Simulation summary

crystal, symmetry, case, functional, remark, result, expt.
zinc-blende ZnSe, F-43m, -, GGA-PBEsol, -, average volume per atom 22.4 Å^3/atom, volume 22.76 Å³/atom (diffraction)
ordered Si0.875Ge0.125, P-43m, -, PET-OMat-S (machine-learned potential), -, average κL at 300 K 62.85 W/(m K); average κL at 300 K (isotopically pure) 70.10 W/(m K), -
Hf3InN, Pm-3m, -, rVV10, -, average volume per atom 18.4 Å^3/atom, -
SeSiZr3, Cmcm, +2.4% equibiaxial strain in (001), r²SCAN, -, lowest optical phonon frequency at Γ (imaginary shown as negative) 69.09 cm⁻¹, -
MoNi, P4/mmm, -, LDA, -, incompressibility 278 GPa, -
Ba2Nb2O7, C2/m, -, r²SCAN, -, static εr 8.0, -
ordered Ga0.75Al0.25P0.5Sb0.5, Cmm2, -, MGGAC, doubtful, electron band mass 0.19 mₑ, -
Hf2TiSiC4, P3m1, -, GGA-PBEsol, -, directionally averaged hole effective mass (harmonic mean) 2.956 mₑ; Voigt–Reuss–Hill shear modulus 45.75 GPa; Young's modulus E in the Hill approximation 125.7 GPa; elastic tensor component C11 243.4 GPa; elastic tensor component C12 121.8 GPa, -